DFT results

crystal  space group  case  method  remark  result  observed
AlBa2AsO6  Fm-3m, cubic  -  r2SCAN  doubtful  static dielectric constant ε0 28  -
Ga2NP  P-4m2, tetragonal  -  r2SCAN  -  volumetric mass density 4.992 g/cm3; ⟨dNN⟩ 2.125 Å; lattice parameter a 3.551 Å; cell parameter along the c axis 9.729 Å; average of the 4 shortest interatomic distances from the Ga site 2.161 Å  -
TiYSi  P4/nmm, tetragonal  -  r2SCAN  -  V/N 21 Å3/atom  -
ordered Ga0.5Al0.5P  R3m, rhombohedral  (0001) in-plane biaxial strain of -0.75%  PET-OMAD-S (machine-learned potential)  without LO-TO splitting  highest optical phonon frequency at Γ 438 cm^-1  -
Y2GeSi2  Immm, orthorhombic  -  PBEsol  -  lowest ω_opt(Γ) (< 0 if imaginary) 93.49 cm^-1; electron-phonon coupling constant λ 0.267; electronic mean free path ℓ at 300 K 11.15 nm  -
Al2W2S3O5  P1, triclinic  -  PBEsol  -  volumetric mass density 6.333 g/cm3; ⟨dNN⟩ 1.967 Å; lattice parameter a 4.934 Å; b 5.854 Å; cell parameter along the c axis 6.023 Å; average distance between O and its 3 nearest neighbours 2.016 Å  -
Ti2RhPtGa2  P-6m2  -  v2-sregTM  -  density of electronic states g(E) within roughly 0.2 eV on either side of the Fermi level 0.612 states/eV per atom  -
Zr3HfSe6Te2  P3m1, trigonal  (0001) in-plane biaxial strain of -1.5%  rVV10  -  lowest ω_opt(Γ) (< 0 if imaginary) 16.12 cm^-1  -
Tl2Li2SSe3  C2, monoclinic  -  HSE06  -  heat of formation -0.7 eV/atom  -
AlGa2N3  P3m1, trigonal  uniaxial strain ε = +3% along [0001]  GLLB-SC  -  calculated VBM–CBM gap 3.5 eV  AlGa2N3 (alloy, P63mc): band gap 4.09 eV (film, photoluminescence peak)
calcium hexafluorosilicate  R-3, rhombohedral  -  HSE06  -  calculated minimum direct band gap 10.20 eV  -
Ni2PtCoN  P4/mmm, tetragonal  -  MS0  not the ground state  net spin moment 0.3 μB/atom  -
AlAgRbF6  C2, monoclinic  -  r²SCAN+SOC  -  calculated VBM–CBM gap 0.0 eV  -
Pb2Al2KCs  P4mm, tetragonal  -  SevenNet-0 (machine-learned potential)  -  heat of formation -0.1 eV/atom  -
scheelite-type yttrium arsenate  -  -  RPA@r²SCAN  -  heat of formation -2.7 eV/atom  -
Sr2MgAlIn2  Cm  +2.25% uniaxial strain along [010]  PBEsol  -  lowest ω_opt(Γ) (< 0 if imaginary) 66.18 cm^-1  -